Simulation summary

| formula | space group | case | method | remark | result | experimental value |
|---|---|---|---|---|---|---|
| SrLaN4 | C2 | - | PBEsol | without LO-TO splitting | highest optical phonon frequency at Γ 1469 cm^-1 | - |
| FePb2 | Fmmm | - | LDA | - | electronic density of states near the Fermi level (within about 0.4 eV) 0.716 states/eV per atom; maximum local spin moment 2.475 μB | - |
| InGa3AsSb3 | P3m1 | at the lattice parameters of InGa3PSb3 | LDA | - | computed E_g 0.0 eV | - |
| L12 TaRh3 | - | - | HSE06 | - | electronic density of states near the Fermi level (within about 0.2 eV) 0.335 states/eV per atom; mean magnitude of the group velocity on the Fermi surface 6.977 10⁵ m/s | - |
| PtMn | R-3m | - | PET-OMat-S (machine-learned potential) | not the ground state; without LO-TO splitting | highest optical phonon frequency at Γ 339 cm^-1 | - |
| SnSi2 | I41/amd | -0.75% equibiaxial strain in (001) | r2SCAN | - | computed E_g 0.3 eV | - |
| MgCdZnSe3 | R3m | - | r2SCAN | - | computed E_g 1.7 eV | - |
| TiVSi2 | P2/m | - | r2SCAN | - | ΔE_f -0.4 eV per atom | - |
| Sc4Te5Se | C2 | - | r2SCAN | doubtful | electron band mass 0.88 m0 | - |
| Ba3La | Pmm2 | - | LDA | - | V/N 46 Å3/atom | - |
| Cs3RbTe2 | P-4m2 | under biaxial strain of +1.5% in the (001) plane, other dimensions fixed | PET-OMat-S (machine-learned potential) | - | elastic strain energy 1.931 meV atom⁻¹; average in-plane stress (tensile positive) 0.337 GPa | - |
| FeNbF6 | Fm-3m | - | PET-OMat-S (machine-learned potential) | - | longitudinal sound speed in the polycrystalline material 5.672 km s⁻¹; speed of sound (shear waves, polycrystal) 2.675 km s⁻¹; θ_D from elastic constants 348.0 K | - |
| BaPdInGa | R3m | - | PBEsol | without LO-TO splitting | highest optical phonon frequency at Γ 176 cm^-1 | - |
| CsK4CuO2S | P4/mmm | - | PBEsol | - | single-crystal elastic constant C33 66.74 GPa; single-crystal elastic constant C44 6.38 GPa; Hill-averaged Poisson ratio 0.312; longitudinal sound speed in the polycrystalline material 3.879 km s⁻¹; speed of sound (shear waves, polycrystal) 2.028 km s⁻¹; θ_D from elastic constants 223.5 K | - |
| Fe3Ni2 | C2/m | - | EAM (force field) | - | Voigt–Reuss–Hill shear modulus 50.36 GPa; E_VRH 135.5 GPa; Hill-averaged Poisson ratio 0.346; longitudinal sound speed in the polycrystalline material 5.118 km s⁻¹; speed of sound (shear waves, polycrystal) 2.485 km s⁻¹; θ_D from elastic constants 367.2 K | Fe0.60Ni0.40 (alloy, Fm-3m): shear modulus 72 GPa (paramagnetic-state modulus) |
| Ba2ZnSeO6 | Fm-3m | - | vdW-DF3-opt1 | without LO-TO splitting | highest optical phonon frequency at Γ 591 cm^-1 | - |
| Ti2ZrAl5 | I4/mmm | - | PBEsol | - | V/N 16 Å3/atom | - |
| C49 ZrSi2 | - | -1% equibiaxial strain in (001) | r²SCAN+rVV10 | - | V/N 16 Å3/atom | unstrained ZrSi2 (Cmcm): volume 16.79 Å³/atom (diffraction) |
| Heusler MnCo2Si | - | -0.5% equibiaxial strain in (001) | HSE06 | without LO-TO splitting | highest optical phonon frequency at Γ 320 cm^-1 | - |
| ZrTi4C5 | I4/m | - | PBEsol | - | electronic density of states near the Fermi level (within about 0.2 eV) 0.149 states/eV per atom; Voigt–Reuss–Hill shear modulus 178.2 GPa; E_VRH 434.2 GPa; single-crystal elastic constant C11 516.8 GPa; single-crystal elastic constant C12 135.6 GPa; single-crystal elastic constant C13 120.2 GPa | - |
| Cd4Zn2Se2Te3S | P1 | - | Stillinger-Weber (force field) | - | bulk modulus K 55 GPa | - |
| Pb3Mg2S3Se2 | R3m | - | PET-MAD-S 1.6 (machine-learned potential) | without LO-TO splitting | highest optical phonon frequency at Γ 316 cm^-1 | - |
| InAl3P3Bi | P3m1 | under 3 GPa | r2SCAN | - | lattice parameter a 4.026 Å; c-axis length 13.35 Å; density 4.411 g/cc; mean nearest-neighbor separation 2.416 Å; shortest Bi–neighbor distance in the first coordination shell 2.599 Å; longest center-to-vertex distance in the Bi coordination polyhedron 2.682 Å | - |
| InAl2Ga3N6 | P1 | - | optB88-vdW | doubtful: it includes the strain energy of another functional's geometry | ΔE_f -0.9 eV per atom | - |
| Y4HfZrP6 | Cmmm | - | HSE06 | - | electronic density of states near the Fermi level (within about 0.4 eV) 0.217 states/eV per atom; Voigt–Reuss–Hill shear modulus 75.93 GPa; E_VRH 184.7 GPa; highest phonon frequency at q = 0 for the cell used in the calculation 339.5 cm^-1; ΔE_mix vs. I4/mmm Y2ZrP3 and I4/mmm Y2HfP3 -0.352 meV atom⁻¹; Hill-averaged Poisson ratio 0.216 | - |
| CdZn3Te4 | R3m | - | PBEsol | doubtful | mean electronic dielectric constant ε_∞ 9.145; static refractive index n(0) averaged over directions 3.024 | - |
| Au2BrI | P42cm | - | MACE-MPA-0+D3(BJ) (machine-learned potential) | - | V/N 30 Å3/atom | - |
| kesterite Cu2ZnSnSe4 | I-4 | -2% uniaxial strain along [001] | PBEsol | - | lowest ω_opt(Γ) (< 0 if imaginary) 57.17 cm^-1; orientation-averaged phonon thermal conductivity at room temperature 7.277 W/m·K; 300 K lattice thermal conductivity (LTC) transverse to the c axis 7.379 W/m·K; lattice thermal conductivity in the c direction at room temperature 7.072 W/m·K; average κ_L at room temperature (isotopically pure) 7.375 W/m·K | Cu2ZnSnSe4 (I-4): thermal conductivity 3.75 W/(m K) (at slightly above 300 K, on a pressed powder); unstrained Cu2ZnSnSe4 (I-4): thermal conductivity 3.2 W/(m K) |
| GaAl4N5 | I4/m | under uniaxial strain of +1.5% in the [001] direction, other dimensions fixed | DD-r²SCANH | - | computed smallest direct gap 5.738 eV | - |
| AlInGa4P4Sb2 | P1 | - | PBEsol | doubtful: it relaxed to a cell whose proportions differ from the given one's by over 8% | orientationally averaged effective hole mass (harmonic average) 0.152 m0; Voigt–Reuss–Hill shear modulus 39.59 GPa; E_VRH 99.70 GPa; highest phonon frequency at q = 0 for the cell used in the calculation 413.1 cm^-1; ΔE_mix vs. Cm InGa2P2Sb and Cm AlGa2P2Sb 1.860 meV atom⁻¹; Hill-averaged Poisson ratio 0.259 | - |
| Sr8RuPt3 | Pm-3m | - | TM | - | electronic density of states near the Fermi level (within about 0.4 eV) 0.738 states/eV per atom | - |
| Fe3Al | Fm-3m | +1% equibiaxial strain in (001) | WC | - | net spin moment 1.5 μ_B/atom | unstrained Fe3Al (Fm-3m): saturation moment per atom 1.3 μB |